Task: estimate the r2SCAN result for Li3LaAs2 [P-3m1].
Answer: mean electron effective mass 0.34 m_e

Task: estimate the r2SCAN result for hexagonal WSeTe [No. 186] (remark: doubtful: it includes the strain energy of another functional's geometry).
Answer: formation energy -0.30 eV/atom

Q: What does MACE-MPA-0 (machine-learned potential) give for rhombohedral TaNb3Mo3Al [No. 146] (-1.5% biaxial strain in the (11-20) plane)?
A: The energy relative to the unstrained cell is 5.893 meV/atom and the mean in-plane stress, positive in tension is -3.764 GPa.

Task: estimate the mBEEF result for tetragonal YCr2Ga2 [No. 139].
Answer: net magnetic moment 0.00 μB/atom

Q: What does HSE06 give for orthorhombic Gd2Ni8GaGe [No. 71]?
A: The theoretical band gap is 0.00 eV.

Q: What does PBEsol give for monoclinic B6As5Sb [No. 8] (-1% biaxial strain in the (001) plane)?
A: The hole mass (harmonic mean over directions) is 0.234 m_e, the energy relative to the unstrained cell is 2.779 meV/atom and the mean in-plane stress, positive in tension is -3.103 GPa.

Task: estimate the r2SCAN result for tetragonal Be2GeSiSb4 [No. 82].
Answer: formation energy 0.02 eV/atom

Q: What does PBEsol give for tetragonal V2FePt9 [No. 123]?
A: The net magnetic moment is 0.53 μB/atom.

Q: What does MS-B86bl give for rhombohedral Mg2GdNi9 [No. 166] (remark: doubtful)?
A: The formation energy is -0.23 eV/atom.

Task: estimate the r2SCAN result for orthorhombic Sr2SO [No. 51].
Answer: formation energy -2.49 eV/atom

Task: estimate the evGW0@r2SCAN result for rhombohedral K4CdCl6 [No. 167] (-1.5% biaxial strain in the (0001) plane).
Answer: theoretical smallest direct gap 7.319 eV

Q: What does MACE-MPA-0 (machine-learned potential) give for rhombohedral Al4Si3GeO14 [No. 166]?
A: The bulk modulus is 240 GPa.

Task: estimate the r2SCAN result for monoclinic RhSnTe [No. 14] (-1.5% biaxial strain in the (010) plane).
Answer: volume 22.1 Å³/atom

Task: estimate the r2SCAN result for trigonal SbGa3P4 [No. 156].
Answer: theoretical band gap 0.00 eV

Q: What does PET-OMAD-S (machine-learned potential) give for orthorhombic Hf5Pd [No. 65]?
A: The volume is 20.2 Å³/atom.

Task: estimate the HSE06 result for trigonal Ba2CaSb2 [No. 164] (on the lattice of Ba2SrSb2).
Answer: theoretical band gap 0.81 eV

Q: What does PBEsol give for rhombohedral InAlS3 [No. 161] (+1% biaxial strain in the (0001) plane)?
A: The energy relative to the unstrained cell is 2.125 meV/atom and the mean in-plane stress, positive in tension is 1.807 GPa.

In experiments on CClN (Pmmn), the highest zone-centre phonon is 2210 cm⁻¹ (polycrystal, 78 K, Raman).
Q: What does LDA give for CClN [R3m] (remark: without LO-TO splitting)?
A: The highest zone-center phonon frequency is 2231 cm-1.

Task: estimate the PET-OMat-S (machine-learned potential) result for rhombohedral ScPdCu3Ni [No. 160] (+1.5% biaxial strain in the (0001) plane).
Answer: volume 13.7 Å³/atom

Q: What does SCAN+rVV10 give for Al4MnCu [P4/mmm] (on the lattice of Ti4MnCu)?
A: The net magnetic moment is 0.46 μB/atom.

Q: What does HSE06+D3 give for C20H8N2S4 [P21/c] (at 1 GPa)?
A: The longest distance from H to its first shell of neighbours is 1.081 Å and the change in volume is -6.915 %.

When Kr (solid, Fm-3m) at ambient pressure is measured, the electron mass is 0.5 m_e (from Wannier series of methyl iodide impurity, impurity absorption spectra).
Q: What does HSE06+D3 give for cubic Kr [No. 225] (at 8 GPa)?
A: The mean electron effective mass is 0.34 m_e.

In the lab, SiO2 (phase not stated) shows a band gap of 9.0 eV (indirect).
Task: estimate the PBEsol result for orthorhombic tridymite (SiO2) [No. 20].
Answer: theoretical band gap 5.61 eV

Q: What does PBEsol+SOC give for MoIr3Co2 [P-6m2]?
A: The net magnetic moment is 0.61 μB/atom.